Simulation summary

| crystal | symmetry | system | method | result | experimental value |
|---|---|---|---|---|---|
| tetragonal Sr$_{2}$CrO$_{4}$ | I4/mmm | - | r²SCAN+U | enthalpy of formation -2.80 eV per atom | - |
| cerussite (PbCO3) | Pnma | - | a Pourbaix diagram (r²SCAN+rVV10, with tabulated energies of ions and oxides) | maximum percentage of non-O, non-H atoms lost to dissolution or gas evolution over pH 5 to 9 and potentials of 0.6 to 1 V 100 %; volume of solid oxygen-containing products normalised to the starting compound's volume, at its greatest Pourbaix instability between pH 5 and 9 and between 0.6 and 1 V 0.0; largest thermodynamic driving force for aqueous decomposition ΔG$_{pbx}$ from 0.6 to 1 V at pH 5 to 9 0.03 eV per atom; log10 of maximum solubility in mol/kg over pH 5 to 9 and 0.6 to 1 V -4.8 | - |
| orthorhombic Mo$_{2}$ZnN | Cmcm | - | DFT-PBE | V/N 12.7 Å³ per atom | - |
| tetragonal Li$_{2}$RaSnS$_{4}$ | I$\bar{4}$2m | - | DFT (r2SCAN) | D$_{calc}$ 4.04 g/cm3; decomposition energy ΔE$_{d}$ (compound minus competing phases) -26 meV per atom; crystal binding energy relative to isolated atoms 3.88 eV per atom | - |
| CuAuI2 | Cmme | - | hybrid DFT (HSE06) | calculated minimum vertical gap between the valence and conduction bands 2.57 eV | - |
| CdI2-type titanium(II) chloride | - | - | r²SCAN+U+rVV10 | net spin moment 0.00 μ_B/atom | - |
| orthorhombic Na2UF6 | Fddd | - | r²SCAN+U | D$_{calc}$ 4.11 g/cm3; decomposition energy ΔE$_{d}$ (compound minus competing phases) 99 meV per atom | Na2UF6 (α, disordered fluorite type, Fm-3m): density 5.08 g/cm³ (X-ray density, X-ray diffraction) |
| orthorhombic KNi$_{2}$MnCrF$_{12}$ | Pmm2 | - | r²SCAN+U | enthalpy of formation -2.62 eV per atom | - |
| Ca3LaN3 | Pm-3m | - | DFT (r2SCAN) | V/N 18.6 Å³ per atom | - |
| Cu2MnO3 | Cmc21 | transition: Curie | PBE linear response | paramagnetic Curie temperature θ$_{p}$ from linear-response theory 422 K; magnon bandwidth from linear-response theory 103 meV; spin-wave stiffness D from linear response 309 meV Å² | - |
| rhombohedral LiCoCl$_{2}$ | R$\bar{3}$m | - | r²SCAN+rVV10 | max. atomic moment 1.86 μ_B; net magnetization 0.00 T; E(lowest non-FM order) − E(FM) -3 meV per magnetic atom | - |
| rhombohedral TlSnBr$_{3}$ | R3 | - | hybrid DFT (HSE06) | calculated minimum vertical gap between the valence and conduction bands 2.51 eV | - |